[optB88-vdW] β-Ag2MoO4: E_form = -1.34 eV atom⁻¹ [experimental value: formation enthalpy = -840.9 kJ/mol]
[DFT (PBE)] MoSi2-type Hf2Cu: E_form = -0.16 eV atom⁻¹
[PET-OMat (a learned potential that was trained on PBE), at its own relaxed structure and not DFT's] beta-PbO2 [P42/mnm]: E_form = -0.82 eV atom⁻¹ [experimental value: formation enthalpy = -66.3 kcal/mol (298 K)]
[r²SCAN+rVV10] Cs5P5Se12 [P-4, No. 81]: E_form = -0.75 eV atom⁻¹
[r²SCAN+U+rVV10, corrected for spin-orbit coupling] CdI2-type MnI2: E_form = -0.83 eV atom⁻¹ [experimental value: formation enthalpy = -58 kcal/mol (298 K)]
[HSE06+D3] α-B6O: E_form = -0.74 eV atom⁻¹
[rVV10] YBCO (Ba2YCu3O7): E_form = -2.03 eV atom⁻¹ [experimental value: formation enthalpy = -2660 kJ/mol (solution calorimetry)]
[HSE06, corrected for spin-orbit coupling] Bi4O3(BO3)2 [P21/c, No. 14]: E_form = -1.49 eV atom⁻¹
[r²SCAN, corrected for spin-orbit coupling] Yb2Ni12P7 [P-6]: E_form = -0.78 eV atom⁻¹
[DFT (r2SCAN)] tetragonal SrC2: E_form = -0.13 eV atom⁻¹ [experimental value: formation enthalpy = -18 kcal/mol (298 K)]
[PBE+D3] alpha-CeC2: E_form = -0.14 eV atom⁻¹ [experimental value: formation enthalpy = -97.1 kJ/mol (tetragonal, 298 K)]
[MACE-MPA-0 (a learned potential that was trained on PBE), at its own relaxed structure and not DFT's] Mo5Ge3 [P63/mcm, No. 193]: E_form = -0.03 eV atom⁻¹
[AM05] Sr2Si5N8 [Pmn21]: E_form = -1.23 eV atom⁻¹
[r²SCAN+D4] KH [Fm-3m, No. 225]: E_form = -0.32 eV atom⁻¹ [experimental value: formation enthalpy = -57.9 kJ/mol (NaCl type, 298 K)]
[HSE06+D3] Co3O4 [Fd-3m, No. 227] (remark: D3 may have made this false): E_form = -1.47 eV atom⁻¹ [experimental value: formation enthalpy = -892 kJ/mol (298 K, thermochemical tables)]
[DFT (PBEsol)] NdB4 [P4/mbm]: E_form = -0.58 eV atom⁻¹ [experimental value: formation enthalpy = -266 kJ/mol (give or take 0.016, at 298 K)]
[rev-vdW-DF2] Cd12Ge17B8O58 [P-4, No. 81]: E_form = -1.80 eV atom⁻¹
[r²SCAN+D4] InAlP2 [I-42d, No. 122]: E_form = -0.55 eV atom⁻¹
[DFT (LDA)] ottemannite Sn2S3 [Pnma, No. 62]: E_form = -0.46 eV atom⁻¹ [experimental value: formation enthalpy = -63 kcal/mol, or -0.546 eV/atom (298 K)]
[hybrid DFT (HSE06)] clathrate-I Ba4Au3Ge20: E_form = -0.34 eV atom⁻¹
[BEEF-vdW] K2WO4 [C2/m, No. 12]: E_form = -2.29 eV atom⁻¹ [experimental value: formation enthalpy = -1581.6 kJ/mol (monoclinic, 298 K)]
[vdW-DF2] 1T-TiS2 [P-3m1, No. 164]: E_form = -1.42 eV atom⁻¹ [experimental value: formation enthalpy = -407 kJ/mol (powder, thermochemical tables of Kubaschewski et al.)]
[r²SCAN+rVV10] rock-salt SnTe [Fm-3m]: E_form = -0.28 eV atom⁻¹ [experimental value: formation enthalpy = -61.9 kJ/mol (298.15 K)]
[RPBE] spinel HgCr2Se4: E_form = -0.40 eV atom⁻¹